First-principles data

PBEsol run on manganese cobalt germanide (Mn6Co5Ge) (space group Cmmm), (0 1 0) surface, slab thickness = 6.0 Å finished: calculated band gap = 0.00 eV
r2SCAN run on TiWN2 (space group P3m1), neutral N vacancy (next to 3 Ti and 1 W), 32-atom cell, from the pure elements finished: E_f = 2.26 eV
N12 run on Sc4RuIr3 intermetallic (space group I4/mmm), point defect Nb_{Sc}, 1 of 16 replaced finished: density of states within about 0.4 eV of the Fermi energy = 0.285 states/eV per atom
PBEsol run on platinum gallium silicide (PtGaSi), (101)-oriented slab, ≈10-Å-thick layer, indices in the ordered crystal's lattice basis finished: lattice constant a = 4.100 Å, lattice parameter b = 7.197 Å, avg. NN distance rNN = 2.478 Å, thickness t measured between outermost atomic centres = 8.341 Å
r2SCAN run on Fe8Pt3Ni intermetallic (space group Pmmm), neutral point defect V_{Pt} (next to 10 Fe and 2 Ni), supercell of 48 atoms finished: average outward displacement of the defect's nearest neighbors = -0.056 Å, maximum host-atom displacement = 0.126 Å
HSEsol run on Bi2Se3 (bismuth(III) selenide) (space group P21/m), (1 0 0) surface, slab thickness = 7.2 Å finished: calculated band gap = 1.60 eV [observed: bulk Bi2Se3 (tetradymite, R-3m): band gap = 0.27 eV (298 K)]
PET-MAD-S 1.6 (machine-learned potential) run on Ti3WRu4 (space group R-3m), neutral Ru vacancy (next to 7 Ti and 1 W), 32-atom cell, from the pure elements finished: E_f = 2.20 eV
PBEsol run on zirconium silver sulfide (Zr3Ag3S8) (space group R-3m) finished: density of states within about 0.4 eV of the Fermi energy = 0.279 states/eV per atom
HSE06 run on cadmium gallium tin oxide (CdGa2SnO6) (space group C2/c), (0 0 1) surface, slab thickness = 8.3 Å finished: calculated band gap = 2.40 eV
PBEsol run on MoFe4 intermetallic (space group I4/m), neutral point defect Fe_{Mo}, supercell of 25 atoms finished: average outward displacement of the defect's nearest neighbors = -0.028 Å, maximum host-atom displacement = 0.040 Å
HSE06 run on lanthanum cobalt rhodium oxide (La2CoRhO6) (space group R-3) (remark: doubtful: the cells may be in different spin or electronic states, so their differences needn't come from the stated change) finished: highest spin magnetic moment among all atomic sites = 2.630 Bohr magnetons
r2SCAN run on BaCaGe (space group Pnma) finished: lattice constant a = 8.601 Å, lattice parameter b = 5.093 Å, unit cell dimension c = 9.132 Å, theoretical density = 4.152 g/cm3, avg. NN distance rNN = 3.199 Å, minimum interatomic distance = 3.102 Å
HSEsol run on tungsten molybdenum germanide (WMoGe4) (space group P4/mmm) finished: calculated band gap = 0.00 eV
BEEF-vdW run on WRh2Co intermetallic (space group Ama2), (1 0 0) surface, slab thickness = 8.5 Å finished: density of states within about 0.2 eV of the Fermi energy = 0.836 states/eV per atom, DOS spin polarization near EF = -26.48 %, highest spin magnetic moment among all atomic sites = 1.077 Bohr magnetons
PBEsol+DMFT run on vanadium sulfide (VS3) (space group P-1) finished: largest persistent d-electron local moment in the paramagnet = 0.242 Bohr magnetons, largest unscreened (instantaneous) d-shell local moment = 1.793 Bohr magnetons
HSE06 run on Mo3Ru5 intermetallic (space group P-6m2), (11-20) surface, slab thickness = 6.8 Å (remark: doubtful: it includes the strain energy of another functional's geometry) finished: surface energy γ = 3.04 J m-2
RPA@r2SCAN run on niobium chromium boride (NbCrB8) (space group C2/m) finished: formation energy from the elements = -0.12 eV per atom
HSE06 run on barium hafnium iron oxide (Ba2HfFeO6) (space group Fm-3m), point defect N_{O}, 1 of 18 replaced finished: density of states within about 0.4 eV of the Fermi energy = 0.000 states/eV per atom, total spin moment ms of the cell = 7 Bohr magnetons, highest spin magnetic moment among all atomic sites = 2.027 Bohr magnetons
r2SCAN run on Ni2AuSn4 intermetallic (space group R-3m) finished: lattice constant a = 4.235 Å, unit cell dimension c = 26.62 Å [observed: a = 4.226 Å (diffraction)]
r2SCAN+rVV10 run on fluorite-type nickel disilicide(3 1 1), slab thickness = 19.5 Å finished: density of states within about 0.2 eV of the Fermi energy = 0.229 states/eV per atom
r2SCAN run on calcium copper phosphide (CaCu2P2) (space group I4/mmm), point defect Cl_{P}, 1 of 18 replaced finished: substitution energy E_sub = -0.18 eV
SCAN+rVV10 run on NaAuO2 (sodium aurate) (space group Cmcm), (1 0 0) surface, slab thickness = 9.0 Å finished: valence band maximum below the vacuum level = 4.87 eV
r2SCAN+SOC run on Zr6Zn5In intermetallic (space group Immm), (0 0 1) surface, slab thickness = 19.6 Å finished: density of states within about 0.2 eV of the Fermi energy = 0.737 states/eV per atom
PBEsol run on WIrCo2 intermetallic (space group Ama2), point defect Ru_{Co} (next to 6 Co, 2 Ir and 4 W), 1 of 16 replaced finished: density of states within about 0.4 eV of the Fermi energy = 0.762 states/eV per atom, DOS spin polarization near EF = 0.18 %, total spin moment ms of the cell = 4.66 Bohr magnetons, highest spin magnetic moment among all atomic sites = 0.617 Bohr magnetons